Simulation summary

| compound | space group | case | theory | result | expt. |
|---|---|---|---|---|---|
| MoSi2-type AlAu2 | I4/mmm | - | AM05 | lowest optical phonon at the zone centre (negative if imaginary) 100.4 cm⁻¹ | - |
| titanium nickel silicide (TiNiSi4) | P2/c | - | MACE-MPA-0 (machine-learned potential) | lowest optical phonon at the zone centre (negative if imaginary) -80.83 cm⁻¹ | - |
| mercury iodide (HgI2) | - | free-standing 2D crystal | r²SCAN | lowest optical phonon at the zone centre (negative if imaginary) 21.11 cm⁻¹ | - |
| double perovskite Ba2MgWO6 | Fm-3m | (001) in-plane biaxial strain of +1.6% | GGA-PBEsol | lowest optical phonon at the zone centre (negative if imaginary) 103.8 cm⁻¹; mean electronic relative permittivity 4.585; long-wavelength refractive index (mean over directions) 2.141; birefringence (extraordinary less ordinary index) -0.006 | - |
| ordered Li3Cd0.5Zn0.5 | R-3m | - | MACE-MPA-0 (machine-learned potential) | lowest optical phonon at the zone centre (negative if imaginary) 57.77 cm⁻¹ | - |
| ordered Al0.5Ga0.5N | P3m1 | - | GGA-PBEsol | lowest optical phonon at the zone centre (negative if imaginary) 181.3 cm⁻¹; mean electronic relative permittivity 5.127; long-wavelength refractive index (mean over directions) 2.264; birefringence (extraordinary less ordinary index) 0.037 | Al0.5Ga0.5N (alloy, P63mc): electronic permittivity 4.4 (film, in the basal plane, infrared ellipsometry) |
| AlInC3N6 | R3c | - | GGA-PBEsol | lowest optical phonon at the zone centre (negative if imaginary) 69.01 cm⁻¹ | - |
| Se | P3121 | +4.5% equibiaxial strain in (0001), other strain components zero | PBE+D3(BJ) | lowest optical phonon at the zone centre (negative if imaginary) 107.6 cm⁻¹ | - |
| BaCaHf2O6 | P4/mmm | - | GGA-PBEsol | lowest optical phonon at the zone centre (negative if imaginary) -148.3 cm⁻¹ | - |
| SiSn | C2/c | +1% biaxial strain in the (001) plane | GFN1-xTB (tight binding) | lowest optical phonon at the zone centre (negative if imaginary) 23.08 cm⁻¹ | - |
| chalcopyrite BeSnAs2 | I-42d | - | GGA-PBEsol | lowest optical phonon at the zone centre (negative if imaginary) 75.47 cm⁻¹ | - |
| barium titanium tin oxide (BaTi2SnO6) | P4/mmm | - | MACE-MPA-0+D3(BJ) (machine-learned potential) | lowest optical phonon at the zone centre (negative if imaginary) -176.8 cm⁻¹ | - |
| epsilon-FeSi | P213 | -1.6% axial strain in the [111] direction | GGA-PBEsol | lowest optical phonon at the zone centre (negative if imaginary) 214.0 cm⁻¹ | - |
| CaHfPd10 intermetallic | P6/mmm | - | PET-OMat-S (machine-learned potential) | lowest optical phonon at the zone centre (negative if imaginary) -62.93 cm⁻¹ | - |
| tungsten arsenide (WAs2) | P6222 | - | GGA-PBEsol | lowest optical phonon at the zone centre (negative if imaginary) -85.56 cm⁻¹ | - |
| ordered In0.2Ga0.8P | I-4 | - | GGA-PBEsol | lowest optical phonon at the zone centre (negative if imaginary) 94.82 cm⁻¹ | - |
| Cs2NaInCl6 | Fm-3m | - | GGA-PBEsol | lowest optical phonon at the zone centre (negative if imaginary) 21.02 cm⁻¹; mean electronic relative permittivity 2.972; long-wavelength refractive index (mean over directions) 1.724; birefringence (extraordinary less ordinary index) 0.000 | - |
| lutetium tantalum sulfide (LuTaS4) | P-4m2 | - | GGA-PBEsol | lowest optical phonon at the zone centre (negative if imaginary) -73.58 cm⁻¹ | - |
| 3R-MoS2 | - | (0001) in-plane biaxial strain of +0.75% | PBE+D3(BJ) | lowest optical phonon at the zone centre (negative if imaginary) 284.5 cm⁻¹ | - |
| HfSiC2 | P3m1 | - | GGA-PBE | lowest optical phonon at the zone centre (negative if imaginary) 33.62 cm⁻¹ | - |
| PbCdSnH2 | P3m1 | - | vdW-DF-cx | lowest optical phonon at the zone centre (negative if imaginary) -47.95 cm⁻¹ | - |
| CaF2 | Fm-3m | +3% uniaxial strain along [001] | GGA-PBEsol | lowest optical phonon at the zone centre (negative if imaginary) 241.5 cm⁻¹; mean electronic relative permittivity 2.303 | unstrained CaF2 (Fm-3m): electronic permittivity 2.04 |
| TaSiC2 | P3m1 | - | SevenNet-l3i5 (machine-learned potential) | lowest optical phonon at the zone centre (negative if imaginary) 58.71 cm⁻¹ | - |
| Ge2SiC | P-6m2 | under an applied pressure of 1.5 GPa | DFT-LDA | lowest optical phonon at the zone centre (negative if imaginary) -217.2 cm⁻¹ | - |
| delafossite CuYO2 | R-3m | - | GGA-PBEsol | lowest optical phonon at the zone centre (negative if imaginary) 121.3 cm⁻¹ | - |
| PtNi3Ge2Si2 | Pm | - | PET-OMat-S (machine-learned potential) | lowest optical phonon at the zone centre (negative if imaginary) 92.85 cm⁻¹ | - |
| ordered Si2.5Ge0.5P4 | Pm | - | PET-OMat-S (machine-learned potential) | lowest optical phonon at the zone centre (negative if imaginary) -141.6 cm⁻¹ | - |
| strontium cerium oxide (SrCeO3) | P3m1 | - | PBE+U | lowest optical phonon at the zone centre (negative if imaginary) 107.1 cm⁻¹ | - |
| Ru2RhPt intermetallic | P3m1 | - | SevenNet-0 (machine-learned potential) | lowest optical phonon at the zone centre (negative if imaginary) 30.16 cm⁻¹ | - |
| In2GaP2As | Imm2 | - | r²SCAN | lowest optical phonon at the zone centre (negative if imaginary) 61.42 cm⁻¹ | - |
| PbSrTi2O6 | Amm2 | on the lattice of BaSrTi2O6 | GGA-PBEsol | lowest optical phonon at the zone centre (negative if imaginary) 15.11 cm⁻¹ | - |
| B5P3Sb2 | R3m | - | PET-OMAD-S (machine-learned potential) | lowest optical phonon at the zone centre (negative if imaginary) 69.59 cm⁻¹ | - |